Computed values

Crystal  Symmetry  System  Method  Calculated widest gap near the Fermi level [eV]  Calculated gap between filled and empty levels [eV]  measured
AgHgAsS3  Cc  neutral Hg vacancy, 36-atom cell  HSE06+D3(BJ)  2.045  0.144  undoped AgHgAsS3 (Cc): band gap 1.9 eV (powder)
θ-Al2O3  -  substitutional N impurity at the O site (site 2 of 3), 16.7% N  GGA-PBEsol  2.528  0.516  undoped Al2O3 (θ, C2/m): band gap 7.4 eV